Calculated properties

- GeSe (germanium monoselenide), atomically thin sheet: HSE06@PBE calculated band gap 1.67 eV
- SrRuO3 (space group I4/mcm): DFT (r2SCAN) calculated band gap 0.00 eV [experiment: SrRuO3 (Pnma): band gap 0 eV (a metal, no gap)]
- ilmenite NaSbO3 (space group R-3): DFT (PBE) calculated band gap 2.90 eV [experiment: band gap 3.6 eV (ilmenite)]
- rhombohedral Hg5SSe2Te2 (11-20) surface (space group R3m, #160), 8.8 Å thick film: DFT (PBEsol) calculated band gap 0.60 eV
- CaMg2Bi2 (space group P-3m1), (0001) surface, 7.6 Å film: DFT (PBEsol) calculated band gap 0.74 eV
- trigonal ordered In0.5Ga0.5N (space group P3m1, #156): B3PW91 calculated band gap 1.67 eV [experiment: In0.5Ga0.5N (alloy, wurtzite, P63mc): band gap 1.75 eV (film, 295 K, optical absorption)]
- rhombohedral Na3LiSb2Nb2O12 (space group R3, #146): PBE0 calculated band gap 4.76 eV
- 3C-carborundum (1 1 0) surface, slab thickness 7.7 Å, H-passivated: PBE+D3 calculated band gap 2.08 eV [experiment: bulk SiC (β (cubic, diamond-type), F-43m): band gap 2.2 eV]